PtTiTe4 in P-3m1; DFT (LDA); atomic volume 24.6 A^3/atom
GaMoTa2 in P4/mmm; SG4; atomic volume 16.3 A^3/atom
alpha-silicon nitride in P31c; HSEsol; theoretical bandgap 6.03 eV; vs expt.: optical gap = 5.6 eV (powder, diffuse reflectance edge)
Zn2Hg2Se3Te in R3m; M06-SX; theoretical bandgap 0.71 eV
ThAgLiRb2O4 in Cm; r2SCAN+D3(BJ); formation energy -2.19 eV/atom
Pt2PdSe6 in R-3; rVV10; atomic volume 21.5 A^3/atom
SnNi3 in P6_3/mmc; PET-OMAD-S (machine-learned potential); min. optical phonon freq. at Γ (imag. as negative) 99.60 1/cm
NiRh2Co in I-4m2, fixed CoRh2Pt cell; DFT-PBEsol; net spin moment 0.84 μB per atom
L12 Ni3Ge in Pm-3m; rVV10; atomic volume 11.7 A^3/atom
gallium monoxide in Immm; WC; formation energy -1.59 eV/atom
ZnCdLi2Sb2 in R3m; DFT-r2SCAN; orientation-averaged phonon thermal conductivity at 300 K 3.644 W m⁻¹ K⁻¹; phonon thermal conductivity κph in the plane normal to c at 300 K 3.736 W m⁻¹ K⁻¹; c-axis lattice thermal conductivity at 300 K 3.461 W m⁻¹ K⁻¹; orientation-averaged phonon thermal conductivity at 300 K for isotopically pure material 3.691 W m⁻¹ K⁻¹
Cd2PbSiPAs3 in P1; DFT-PBEsol; formation energy -0.02 eV/atom
alpha-NiS in P63/mmc; BLYP; atomic volume 14.4 A^3/atom; vs expt.: volume = 13.71 Å³/atom (300 K, diffraction)
Be4S3O in P-43m, fixed Be4Se3O cell; DFT (LDA) (remark: without LO-TO splitting); highest phonon wavenumber at q = 0 (without LO–TO splitting) 638 1/cm
AgBaGe in P-6m2; DFT-HSE06 (remark: doubtful: it includes the strain energy of another functional's geometry); formation energy -0.38 eV/atom
Au2Pb2BiSb in P-4m2; DFT-r2SCAN; theoretical bandgap 0.00 eV
Zr2WRh in P4/mmm; DFT-HSE06; θD from the mean sound velocity 287.7 K
Ta2SrBa3O9 in P-3m1, (10-10) biaxial strain, ε = +2.4%; DFT-HSE06; atomic volume 16.1 A^3/atom; vs expt.: unstrained Ta2SrBa3O9 (P63/mmc): volume = 16.34 Å³/atom (diffraction)
Hg2SiGeSe2 in Pc; DFT (LDA) (remark: doubtful: it includes the strain energy of another functional's geometry); formation energy -0.04 eV/atom
Ga7Hg in Fm-3m; DFT (LDA); formation energy 0.04 eV/atom
ordered Al0.8Ga0.2N in Immm; r2SCAN+D3(BJ)-ATM; min. optical phonon freq. at Γ (imag. as negative) 175.8 1/cm; direction-averaged optical dielectric constant 5.125; long-wavelength index of refraction (isotropic average) 2.264
GeSe2 in P63mc, -4.5% biaxial strain in the (0001) plane, other dimensions held; r2SCAN+rVV10; average nearest-neighbor distance 2.503 Å; d_min(Se–first shell) 2.503 Å; longest Se–neighbour distance in the first coordination sphere 2.504 Å
AlMg2AuTe4 in I-42m, at 1.5 GPa; DFT-r2SCAN; min. optical phonon freq. at Γ (imag. as negative) 24.35 1/cm; direction-averaged optical dielectric constant 6.992; long-wavelength index of refraction (isotropic average) 2.644
TaHfLaO6 in P4_2nm; r2SCAN+D3(BJ)-ATM; theoretical bandgap 3.86 eV
Al5CuCo2 in Pm; DFT-HSE06; D(E) averaged from about 0.2 eV below to about 0.2 eV above EF 0.202 states/eV per atom
Sc3Se2Te2 in C2/m; optB88-vdW; theoretical bandgap 0.00 eV
In2AuIrMg4 in P-6m2; DFT-PBEsol; atomic volume 19.8 A^3/atom
ZnCd2CaSe4 in R3m; DFT-PBEsol; atomic volume 28.0 A^3/atom
Hg2GePbBi4 in I-4; DFT (LDA); atomic volume 35.3 A^3/atom
Pt5W in R32; DFT-PBEsol (remark: doubtful); ρλ product along [001] 13.44 10⁻¹⁶ Ω m²
AlInSSe in Pm; HSE06+D3; theoretical bandgap 2.13 eV
CuFe3Co in P2/m; EAM (force field); bulk elastic modulus 132 GPa